| Formula | Symmetry | System | Method | Result | experiment |
|---|---|---|---|---|---|
| rhombohedral scandium oxide (Sc<sub>2</sub>O<sub>3</sub>) | R-3c, no. 167 | P = 2 GPa | HSE | theoretical minimum vertical band gap 6.253 eV | Sc2O3 (Ia-3) at ambient pressure: optical gap = 5.65 eV (polycrystal, Tauc analysis of the UV absorption edge) |
| HgPbTe2 | P4/mmm | - | PET-MAD-S 1.6 (machine-learned potential) | K<sub>0</sub> 42 GPa | - |
| tetragonal ordered Li<sub>3</sub>OCl<sub>0.5</sub>Br<sub>0.5</sub> | P4/mmm, no. 123 | - | PBEsol+D3(BJ) | atomic volume 11.4 Å³ per atom | - |
| hexagonal FeGe | - | AFM, alternating (0001) planes | GGA-PBEsol | electronic DOS in a window of about ±0.4 eV centered on the Fermi energy 0.772 states/eV per atom; maximum atom-resolved spin moment 1.429 μ_B; energy relative to the ferromagnetically initialized state -12.74 meV per Fe atom | FeGe (hexagonal, P6/mmm): ordered moment = 1.67 μB (for Fe, 4.2 K) |